At the DFT (PBE) level, the TaTiSiGe (100) surface (Pmmn, No. 59) (5.4 Å film) shows a work function φ of 4.2 eV. At the PBE+D3 level, the (10-10) surface of delafossite CuInO2 (R-3m) (5.7 Å film) shows a work function φ of 5.5 eV. According to DFT-LDA, a sheet of Hf2SSe2Te (Pm) (1 layer) (remark: doubtful) has a work function φ of 5.1 eV. According to revPBE, the InTl (11-20) surface (R-3m, No. 166) (10.4 Å film) has a work function φ of 3.2 eV. At the DFT (PBEsol) level, the ordered W0.5Mo0.5Si2 (110) surface (Cmme, No. 67) (3.9 Å film) shows a work function φ of 5.1 eV. At the r2SCAN meta-GGA level, the β-MoGe2 (101) surface (12.4 Å film) shows a work function φ of 5.0 eV. At the DFT-LDA level, a sheet of Ti2CTe2 (I4/mmm) (3 layers) shows a work function φ of 4.8 eV. According to DFT (PBE), the rock-salt YN (110) surface (5.2 Å film) has a work function φ of 2.8 eV. At the DFT (PBE) level, the (001) surface of rock-salt ZrN (Fm-3m) (11.5 Å film) shows a work function φ of 2.4 eV. In experiments on ZrN (Fm-3m), the work function is 3.9 eV. At the PBE+D3(BJ) level, a two-dimensional crystal of VSSe (P3m1, No. 156) (1 layer) (remark: doubtful) shows a work function φ of 4.9 eV. At the DFT (PBE) level, a (11-20) thin film of AuPd (about 7 Å thick ({110} on the underlying cubic axes), with Ag for the outermost Pd) shows a work function φ of 4.9 eV. At the rev-vdW-DF2 level, a sheet of CuSnO2 (P4mm) (2 layers) (remark: doubtful) shows a work function φ of 5.1 eV. At the DFT (PBE) level, the Mo6W (11-20) surface (R-3, No. 148) (17.6 Å film) shows a work function φ of 3.9 eV. According to DFT (PBE), F substituting for C in a sheet of C (1 in 32) (remark: doubtful: the k-mesh, or the interpolation on it, may be too coarse) has a work function φ of 4.7 eV. At the r2SCAN meta-GGA level, the (11-20) surface of TaGe2Sb (R3m) (5.5 Å film) shows a work function φ of 4.4 eV. According to DFT-LDA, the L12 Fe3Ge (111) surface (8.4 Å film) has a work function φ of 4.5 eV. At the r2SCAN meta-GGA level, the (010) surface of NiSi (Pmmn) (14.6 Å film) shows a work function φ of 4.9 eV. Experimentally, NiSi (Pnma) has a work function of 4.84 eV. At the r2SCAN meta-GGA level, the (010) surface of ScCoSi (Pnma) (4.0 Å film) shows a work function φ of 3.4 eV. According to PW91, the (11-20) surface of CoCu (P-6m2) (8.6 Å film) has a work function φ of 4.5 eV. According to DFT-LDA, a two-dimensional crystal of Pt3Se4Te2 (P3m1, No. 156) (1 layer) (remark: doubtful) has a work function φ of 5.0 eV. According to DFT (PBEsol), the 1T-PdTe2 (11-20) surface (4.0 Å film) has a work function φ of 4.3 eV. At the DFT (PBEsol) level, a two-dimensional crystal of Cr2VSe2Te4 shows a work function φ of 4.9 eV. According to DFT (PBEsol), the Cd (001) surface (I4/mmm, No. 139) (13.1 Å film) has a work function φ of 3.9 eV. As measured, Cd (P63/mmc) has a work function of 4.22 eV (relatively uncertain, contact potential difference). According to DFT (PBE), the hcp Mg (0001) surface (15.5 Å film) has a work function φ of 3.7 eV. When it is measured, the work function is 3.84 eV (hcp, (0001) face). At the DFT-LDA level, a two-dimensional crystal of MoWSe2Te2 (Pmn2_1, No. 31) (3 layers) (remark: doubtful) shows a work function φ of 4.6 eV. At the DFT-LDA level, the (100) surface of LaFe2Si2 (I4/mmm) (4.1 Å film) (remark: doubtful) shows a work function φ of 4.0 eV. According to DFT-LDA, germanium substituting for indium in a sheet of InS (25% Ge) (remark: doubtful) has a work function φ of 4.5 eV. At the DFT (PBEsol) level, the (110) surface of TiRhCoAl (P4mm) (4.2 Å film) shows a work function φ of 4.6 eV. According to DFT (PBE), the A7 Sb (11-20) surface (8.8 Å film) has a work function φ of 4.3 eV. In the lab, Sb (R-3m) shows a work function of 4.7 eV. According to PBE+D2, the MoNbN2 (11-20) surface (P-6m2, No. 187) (8.8 Å film) has a work function φ of 4.1 eV. According to DFT (PBEsol), the Re2MoTi (110) surface (Fm-3m, No. 225) (4.4 Å film) has a work function φ of 4.2 eV. According to PW91, a (101) thin film of CuAl2 (about 10 Å thick, with Pt for the outermost Cu) has a work function φ of 4.6 eV.